Calculated properties

crystal  symmetry  lab value  functional  remark  result
hexagonal Tm2O3  -  Tm2O3 (Ia-3): band gap 5.48 eV (optical spectra)  hybrid DFT (HSE06)  4f levels left out  theoretical min. direct gap 6.08 eV
Ba(OH)F·2H2O  P4/nmm, #129  -  hybrid DFT (HSE06)  -  theoretical min. direct gap 6.54 eV
Li4CaMgO4  P-3m1, #164  -  hybrid DFT (HSE06)  -  theoretical min. direct gap 6.08 eV
Mn4O(CN2)3  C2, #5  -  DFT (r2SCAN)  -  theoretical min. direct gap 1.81 eV
KScTe2  R-3m, #166  -  DFT (PBE)  -  theoretical min. direct gap 1.31 eV
Mn2GeO5  C2/c, #15  -  r²SCAN+U+rVV10  -  theoretical min. direct gap 1.22 eV
Na2O  P-62m, #189  -  hybrid DFT (HSE06)  -  theoretical min. direct gap 3.30 eV
Fr2PaOF5  I4mm, #107  -  hybrid DFT (HSE06)  -  theoretical min. direct gap 5.76 eV
ZrPH  P-6m2  -  hybrid DFT (HSE06)  -  theoretical min. direct gap 0.11 eV
Cs2PtH6  Fm-3m, #225  -  DFT (r2SCAN)  -  theoretical min. direct gap 4.25 eV
GeS  R3m, #160  GeS (Pnma): smallest direct gap 1.7 eV (single crystal, 20 K, photoreflectance)  r²SCAN+rVV10  -  theoretical min. direct gap 0.53 eV
CsK2AuO2  Pnma, #62  -  DFT (r2SCAN)  -  theoretical min. direct gap 2.60 eV
K2PdH4  I4/mmm, #139  -  r²SCANh  -  theoretical min. direct gap 3.76 eV; ρ 2.42 g/cm³; ΔE vs. competing phases -38 meV per atom
TiMoI2Cl4  C2, #5  -  r²SCAN+U+rVV10  -  theoretical min. direct gap 1.71 eV
KAl(SO4)2  P-3, #147  -  hybrid DFT (HSE06)  -  theoretical min. direct gap 8.26 eV
Cs2NiO2  I4/mmm, #139  -  DFT (r2SCAN)  -  theoretical min. direct gap 2.21 eV
Cs3AgSe2  R-3c  -  hybrid DFT (HSE06)  -  theoretical min. direct gap 2.72 eV
Cm2O2(CN2)  P-3m1  -  DFT (r2SCAN)  -  theoretical min. direct gap 3.42 eV
InHfF7  Amm2, #38  -  hybrid DFT (HSE06)  -  theoretical min. direct gap 7.22 eV; ρ 4.83 g/cm³; ΔE vs. competing phases 33 meV per atom
KNiF4  R-3  -  r²SCAN+U  -  theoretical min. direct gap 1.61 eV
Li3SF  R-3c, #167  -  hybrid DFT (HSE06)  -  theoretical min. direct gap 5.95 eV
Cs2SnO3  Cmcm, #63  -  hybrid DFT (HSE06)  -  theoretical min. direct gap 4.19 eV
Tl4CdF6  I4/mmm, #139  -  HSEsol  -  theoretical min. direct gap 4.00 eV; ρ 7.96 g/cm³; ΔE vs. competing phases 18 meV per atom
Li2NiF4  Imma, #74  -  r²SCAN+U  -  theoretical min. direct gap 5.33 eV
CoCl2  Imma, #74  CoCl2 (R-3m): optical gap 3.35 eV (single crystal, charge-transfer absorption edge)  hybrid DFT (HSE06)  -  theoretical min. direct gap 3.94 eV
Cr4Se4Cl3F  R3m, #160  -  DFT (r2SCAN)  -  theoretical min. direct gap 1.98 eV
cubic Ba2BiTaO6  Fm-3m, #225  Ba2BiTaO6 (R-3): band gap 3.2 eV (film, 40 nm, optical absorption)  DFT (r2SCAN)  -  theoretical min. direct gap 3.00 eV
Ca6N3IF2  P-3m1, #164  -  r²SCANh  -  theoretical min. direct gap 2.80 eV; ρ 3.51 g/cm³; ΔE vs. competing phases 30 meV per atom
potassium dawsonite (KAl(CO3)(OH)2)  -  -  hybrid DFT (HSE06)  -  theoretical min. direct gap 7.02 eV; ρ 2.45 g/cm³; ΔE vs. competing phases -14 meV per atom
RbCdAs  P-6m2, #187  -  hybrid DFT (HSE06)  -  theoretical min. direct gap 0.42 eV
LiTiSi2O6  C2/c  -  r²SCAN+U  -  theoretical min. direct gap 1.92 eV
ordered Ba0.5Sr0.5HgO2  R3m, #160  -  HSEsol  -  theoretical min. direct gap 4.17 eV; ρ 6.84 g/cm³; ΔE vs. competing phases 23 meV per atom